DFT results

Within Stillinger-Weber (force field), wurtzite ZnSe (+3% biaxial strain in the (0001) plane) is found to have a cell volume per atom of 23.6 A^3/atom. Experiment gives unstrained ZnSe (P63mc) a volume of 22.39 Å³/atom (diffraction).
Within HSE, NaLi₂H₃ (space group P3̄m1) (-2% uniaxial strain along [11-20]) is found to have a calculated minimum direct band gap of 4.850 eV.
Within r²SCAN, Ge₃Si₃N₈ (space group R3) is found to have a calculated minimum direct band gap of 3.757 eV.
Within GGA-PBE, MgZnO2 (space group Pmn21) (-0.8% biaxial strain in the (001) plane) is found to have a maximum distance from Mg to its first-shell neighbors of 1.991 Å and a (001) out-of-plane strain of 0.771 %.
NbZrN₂ (space group P6̄m2) was studied in DFT-LDA, where its heat of formation equals -1.78 eV atom⁻¹.
Within r²SCAN, GeTiO₄ (space group F4̄3m) (remark: doubtful) is found to have a m_e* of 3.72 m₀.
Cu₃ZnSSe₃ (space group Pm) was studied in AM05, where its density of electronic states g(E) within roughly 0.2 eV on either side of the Fermi level equals 0.750 states/eV per atom.
Within r²SCAN, Tl₄PbTe₃ (space group I4/mcm) is found to have a cell volume per atom of 33.4 A^3/atom. Measurements on it find a volume of 31.96 Å³/atom (diffraction).
Within GGA-PBE, KBiTi2O6 (space group I-42m) is found to have a cell volume per atom of 12.1 A^3/atom.
Within r²SCAN+rVV10, MgZnNBr (space group R3m) (at 1.5 GPa) is found to have a m_e* of 0.19 m₀.
Within PET-MAD-S 1.6 (machine-learned potential), Ga₂NP (space group P4̄m2) is found to have a cell volume per atom of 15.5 A^3/atom.
Ga7AlP8 (space group P3m1) was studied in PET-OMAD-S (machine-learned potential), where its heat of formation equals -0.42 eV atom⁻¹.
SrMgOS (space group R3m) was studied in GGA-PBEsol, where its cell volume per atom equals 17.3 A^3/atom.
Within r²SCAN+D3(BJ), Zr₄S₃Se₄Te (space group Cm) is found to have a Zr-site bond length averaged over the 6 nearest neighbours of 2.689 Å.
Zr₅CuPb₃ (space group P6₃/mcm) (at 1 GPa) was studied in r²SCAN+SOC, where its density of electronic states g(E) within roughly 0.4 eV on either side of the Fermi level equals 0.728 states/eV per atom.
InGa₅As₆ (space group Cm) was studied in PET-MAD-S 1.6 (machine-learned potential), where its cell volume per atom equals 23.8 A^3/atom.
TiPtPd₂Si₄ (space group Pm) was studied in GGA-PBE, where its calculated E_gap equals 0.00 eV.
Within SevenNet-0 (machine-learned potential), Ti₆AlN₇ (space group C2/m) is found to have a heat of formation of -1.67 eV atom⁻¹.
Within GGA-PBEsol, a two-dimensional structure of Sb₄S₃SeTe₂ (+4% uniaxial strain along a shortest lattice vector) is found to have a length of lattice vector a of 4.176 Å, a lattice constant b of 6.864 Å, a mean nearest-neighbour (NN) spacing of 2.764 Å, a thickness excluding van der Waals radii of 6.848 Å, a shortest Se–X distance (X in the first shell) of 2.756 Å and a maximum distance from Se to its first-shell neighbors of 2.831 Å.
Cd2ZnSe3 (space group I-4m2) (+2% biaxial strain in the (001) plane) was studied in PET-OMat-S (machine-learned potential), where its cell volume per atom equals 28.1 A^3/atom.
h-BN (space group P63/mmc) (+1.5% uniaxial strain along [0001]) was studied in DFT-LDA, where its cell volume per atom equals 8.7 A^3/atom. Measurements on unstrained BN (P63/mmc) find a volume of 9.04 Å³/atom (diffraction).
Within GGA-PBE, α-Al₂S₃ (+1% biaxial strain in the (0001) plane) is found to have an elastic strain energy of 0.754 meV per atom and a mean in-plane normal stress in the tension-positive convention of 0.541 GPa.
FePt2Co (space group P4/mmm) was studied in GGA-PBEsol, where its lowest ω_opt(Γ) (< 0 if imaginary) equals 96.65 cm⁻¹.
Mg3ZnO4 (space group C2/m) was studied in PBE0@PBE, where its calculated minimum direct band gap equals 5.917 eV.
CuGaBr₄ (space group C2/m) (-1% uniaxial strain along [010]) was studied in SevenNet-l3i5+D3(BJ) (machine-learned potential), where its elastic strain energy equals 0.303 meV per atom and its uniaxial stress (+ tensile, − compressive) equals -0.415 GPa.
Within MACE-MPA-0 (machine-learned potential), InGa₂AlO₆ (space group R3) (-0.5% biaxial strain in the (0001) plane) is found to have a cell volume per atom of 10.3 A^3/atom.
Ti₂PtPdSi₂ (space group Pmn2₁) (+1.2% uniaxial strain along [001]) was studied in PET-OMat-S (machine-learned potential), where its cell volume per atom equals 15.0 A^3/atom.
LaAgOS (space group P3m1) (+4.5% shear strain between [1-100] and [0001]) was studied in LAK, where its calculated E_gap equals 0.33 eV.
InGa4AlSb6 (space group Cm) was studied in DFT-LDA, where its cell volume per atom equals 28.8 A^3/atom.
2H-SiC (space group P6₃mc) was studied in GGA-PBEsol, where its cell volume per atom equals 10.4 A^3/atom. When it is measured, the volume is 10.34 Å³/atom (diffraction).
Within GGA-PBE, AgTiAl₂ (space group P6̄m2) is found to have a density of electronic states g(E) within roughly 0.2 eV on either side of the Fermi level of 0.508 states/eV per atom, an average Fermi velocity of 3.701 10⁵ m/s, a directionally averaged bare plasma frequency of 3.713 eV, an in-plane Drude plasma frequency of 4.295 eV, a ħω_p,c of 2.117 eV and a directionally averaged resistivity–mean free path product of 16.78 10⁻¹⁶ Ω m².
Cu3Al (space group Pmmm) was studied in WC (remark: doubtful: it includes the strain energy of another functional's geometry), where its heat of formation equals -0.15 eV atom⁻¹. When Cu3Al (phase not stated) is measured, the formation enthalpy is -16.8 kcal/mol (298 K).